According to DFT (r2SCAN), PZT 50/50 (P4/mmm) (remark: doubtful: it includes the strain energy of another functional's geometry) has a formation energy of -2.6 eV per atom.
At the PET-OMat-S (machine-learned potential) level, Sn4S3Se (Pm) (remark: doubtful: it includes the strain energy of another functional's geometry) shows a formation energy of -0.4 eV per atom.
At the PET-OMAD-S (machine-learned potential) level, KSn2Cl5 (I4/mcm) shows a formation energy of -1.3 eV per atom.
According to DFT-PBE, Co9 Pd5 (P3m1) (remark: doubtful: it includes the strain energy of another functional's geometry) has a formation energy of 0.1 eV per atom.
At the PET-OMat-S (machine-learned potential) level, Co2 Fe2 Ni1 Pt1 (Amm2) shows a formation energy of -0.1 eV per atom.
According to DFT (LDA), C1 N4 Ti4 V1 (R3m) (remark: doubtful: it includes the strain energy of another functional's geometry) has a formation energy of -1.8 eV per atom.
At the DFT-PBEsol level, RhNi2Al3 (C2/m) shows a formation energy of -0.8 eV per atom.
According to PET-OMat-S (machine-learned potential), VSn2S6 (C2/m) (remark: doubtful: it includes the strain energy of another functional's geometry) has a formation energy of -0.4 eV per atom.
According to SevenNet-0+D3(BJ) (machine-learned potential), Bi1 Sb1 Te3 (Cm) has a formation energy of -0.2 eV per atom.
According to PBE+D3(BJ), yttrium iodide (R-3) has a formation energy of -1.8 eV per atom. In experiments on it, the formation enthalpy is -599.5 kJ/mol (BiI3 type).
According to DFT-PBEsol, orthorhombic platinum silicide (Pnma) (remark: doubtful: it includes the strain energy of another functional's geometry) has a formation energy of -0.7 eV per atom. In the lab, PtSi (Pnma) shows a formation enthalpy of -120 kJ/mol (298.15 K).
According to DFT (r2SCAN), C3 Mo2 W1 (Cm) has a formation energy of -0.2 eV per atom.